Calculated properties

Formula, Method, Estimated Vickers hardness (empirical correlation) [GPa], Polycrystalline P-wave velocity [km/s], Polycrystalline shear wave velocity [km/s], Debye temperature derived from elastic moduli [K], experimental value
GaSb, GGA-PBEsol, 4.661, 4.086, 2.354, 254.6, "Knoop hardness = 4.5 GPa, longitudinal speed of sound = 4.26 km/s (298 K), transverse speed of sound = 2.52 km/s, Debye temperature = 266 K"